DFT results

DFT (PBE) run on NbWTe4, free-standing 2D crystal, biaxial in-plane strain ε = +3% (remark: without LO-TO splitting) finished: highest zone-center phonon frequency = 239 cm-1
optB88-vdW run on ordered InSe0.5S0.5 (R3m) (remark: without LO-TO splitting) finished: highest zone-center phonon frequency = 257 cm-1
DFT (PBEsol) run on FeRu (P4/mmm), +1% uniaxial strain along [100] (remark: doubtful; without LO-TO splitting) finished: highest zone-center phonon frequency = 163 cm-1
DFT (PBE) run on GeVCSn (Pmm2) (remark: without LO-TO splitting) finished: highest zone-center phonon frequency = 593 cm-1
DFT (PBEsol) run on Al3As2Sb (P3m1), -0.5% biaxial strain in the (0001) plane (remark: without LO-TO splitting) finished: highest zone-center phonon frequency = 375 cm-1
MACE-MPA-0 (machine-learned potential) run on HgZn3S3Te (Cm) (remark: without LO-TO splitting) finished: highest zone-center phonon frequency = 275 cm-1
DFT (PBEsol) run on orthorhombic barium metatitanate, pressurized to 10 GPa (remark: doubtful; without LO-TO splitting) finished: highest zone-center phonon frequency = 508 cm-1; vs measured: BaTiO3 (Amm2) at ambient pressure: highest zone-centre phonon = 532 cm⁻¹ (Raman scattering)
r2SCAN meta-GGA run on osbornite (titanium(III) nitride) (remark: without LO-TO splitting) finished: highest zone-center phonon frequency = 526 cm-1